Q: What does r²SCAN give for CoPt2Zn (P4/mmm)?
A: The volume is 13.8 Å³/atom.

Q: What does r²SCAN give for Ti4B2N (C2/m, No. 12)?
A: The volume is 11.4 Å³/atom.

Task: estimate the r2SCAN+rVV10 result for Th2SbTe (Fm-3m, No. 225).
Answer: volume 28.4 Å³/atom

Q: What does r2SCAN+rVV10 give for Zr(CO3)2 (Pa-3)?
A: The volume is 13.7 Å³/atom.

Experimentally, Mn3ZnN (Pm-3m) has a volume of 11.88 Å³/atom (diffraction).
Q: What does r²SCAN give for antiperovskite Mn3ZnN?
A: The volume is 12.2 Å³/atom.

Q: What does r²SCAN give for SrRh2Se4 (Pca21, No. 29)?
A: The volume is 22.2 Å³/atom.

When BaCaVO(PO4)2 (P21/c) is measured, the volume is 13.03 Å³/atom (diffraction).
Task: estimate the r2SCAN+U result for BaCaVO(PO4)2 (P21/c, No. 14).
Answer: volume 13.0 Å³/atom

Q: What does r2SCAN+rVV10 give for Ge5OSe4 (P63/mmc, No. 194)?
A: The volume is 23.6 Å³/atom.